PET-MAD-S 1.6+D3(BJ) (machine-learned potential) gives BaZnOTe (space group Cmcm, #63) (remark: without LO-TO splitting) an ω_max(Γ) of 581 cm⁻¹.
r2SCAN+rVV10 gives Mg2NiO3 (space group Immm, #71) a magnetic moment per atom of 0.00 μB per atom.
optB88-vdW gives HfTiZnCu (space group P4mm, #99) (remark: doubtful: it includes the strain energy of another functional's geometry) an enthalpy of formation of -0.15 eV/atom.
r2SCAN meta-GGA gives CaSnTe2 (space group P4/mmm, #123) a cell parameter a of 4.520 Å, a unit-cell edge length c of 6.383 Å, a theoretical density of 5.272 g/cc and an average nearest-neighbor distance of 3.191 Å.
r2SCANh gives YSc5AlN7 (space group R3m, #160) (-3% uniaxial strain parallel to [1-100]) a calculated direct band gap of 1.827 eV, an elastic strain energy of 12.34 meV atom⁻¹ and a stress along the uniaxial loading direction (positive for tension) of -11.82 GPa.
SOGGA gives HgMg3Se3Te (space group P3m1, #156) (remark: without LO-TO splitting) an ω_max(Γ) of 284 cm⁻¹.
DFT (PBEsol) gives Sr2TiRuO6 (space group I4/m, #87) (at 10 GPa) a magnetic moment per atom of 0.19 μB per atom.
DFT (PBEsol) predicts that hcp thallium has a V/N of 28.6 Å3/atom. Experimentally, it has a volume of 28.57 Å³/atom (297 K, diffraction).
DFT (PBEsol) gives ordered Ba0.75Sr0.25Sn2 (space group Pmn21, #31) a theoretical density of 6.003 g/cc, an average nearest-neighbor distance of 3.134 Å, a cell parameter a of 7.162 Å, a cell parameter along the b axis of 9.406 Å, a unit-cell edge length c of 11.90 Å and a mean nearest-neighbour (NN) distance of barium for a coordination number of 9 of 3.607 Å.
DFT (PBEsol) gives Pd2Zn3 (space group R-3m) a bulk elastic modulus of 145 GPa.
DFT (PBEsol) gives CdGa4P4Se (space group R3m, #160) (strained +3.6% in shear between [1-100] and [11-20]) a calculated band gap Eg of 1.07 eV.
SCAN gives CsCl-type SrCd a calculated band gap Eg of 0.00 eV.
HSE06 hybrid DFT predicts that Au2AgSn2 (space group P-3m1, #164) (lattice fixed to that of Pd2AgSn2) has a calculated band gap Eg of 0.00 eV.
r2SCAN meta-GGA predicts that PbHgSSe (space group P3m1, #156) has a calculated direct band gap of 1.224 eV.
DFT (PBEsol) predicts that CTi2 (space group P-3m1) has a ρλ along the c-axis of 27.59 10⁻¹⁶ Ω m².
HSE06 hybrid DFT gives CN (space group Pnnm, #58) (+1.6% (010) biaxial strain) a calculated direct band gap of 5.637 eV.